DFT results

| Crystal | Symmetry | System | observed | Functional | Remark | Calculated smallest direct gap [eV] |
|---|---|---|---|---|---|---|
| Bi3Te2S | P-3m1 | - | - | r²SCAN+D3(BJ)-ATM | doubtful: the gap is so narrow that the bands may be crossed or inverted | 0.110 |
| NSc | P63/mmc, #194 | - | NSc (rock-salt, Fm-3m): smallest direct gap 2.1 eV | DFT-HSE06 | - | 2.253 |
| ordered HfS0.5Se1.5 | P3m1, #156 | under biaxial strain of +2% in the (0001) plane, other dimensions fixed | unstrained HfS0.5Se1.5 (alloy, P-3m1): band gap 1.35 eV (300 K, optical absorption edge) | DFT-HSE06 | - | 2.101 |
| ZrPdSn | F-43m | - | - | DFT-PBE | - | 0.985 |
| AlGaInP3 | Cm, #8 | uniaxial [010] strain of -4.5% | - | GW (G0W0 from PBE) | - | 1.909 |
| Ba2TiSnO6 | P4/mmm | - | - | AM05 | - | 2.902 |
| reidite (ZrSiO4) | I41/a | -1% biaxial strain in the (100) plane | - | PBE0@PBE | - | 7.244 |
| thortveitite-type In2O7Si2 | - | - | - | B3LYP | - | 4.762 |